crystal  space group  system  observed  method  remark  result
MoSiC$_2$  P$\bar{4}$m2  -  -  DFT-PBE  -  volume 11.9 Å^3/atom
MnSiO$_4$  Cmmm  -  -  DFT-PBE  not the ground state  density 4.639 g/cm³; mean nearest-neighbor separation 1.818 angstrom; unit-cell edge length a 6.158 angstrom; cell parameter along the b axis 6.169 angstrom; c 2.771 angstrom; ⟨d$_{NN}$⟩ (Si site, 6-fold coordination) 1.804 angstrom
Sr$_2$SO$_5$  C2/m  -  -  SCAN  -  volume 15.2 Å^3/atom
Mn$_2$PCl  P3m1  -  -  DFT-r2SCAN  -  DOS at the Fermi level 0.202 states/eV per atom; average electron speed at the Fermi level 1.655 10⁵ m/s; max. atomic spin moment m$_s$ 4.020 μB
orthorhombic dicobalt silicide  -  -  density 7.28 g/cm³ (C37), a = 4.906, b = 3.729, c = 7.09 Å (powder, Guinier X-ray diffraction, on the paper's own axes)  DFT-PBEsol  -  density 7.884 g/cm³; mean nearest-neighbor separation 2.281 angstrom; unit-cell edge length a 4.804 angstrom; cell parameter along the b axis 3.671 angstrom; c 6.971 angstrom; ⟨d$_{NN}$⟩ (Co site, 13-fold coordination) 2.488 angstrom
InAlPSb  P3m1  +1.5% biaxial strain in the (11-20) plane  -  DFT-PBEsol  -  lowest zone-center optical phonon frequency (negative if imaginary) 48.76 cm^-1
IrCo3  Cmmm  -  -  DFT-PBE  -  mean density of states in a window of roughly ±0.2 eV centred on E$_F$ 1.347 states/eV per atom; average electron speed at the Fermi level 2.952 10⁵ m/s; spin polarization around the Fermi energy -46.80 %; max. atomic spin moment m$_s$ 1.852 μB
Pd3PtGe2Ga2  Pm  -  -  DFT-PBEsol  -  formation enthalpy -0.59 eV per atom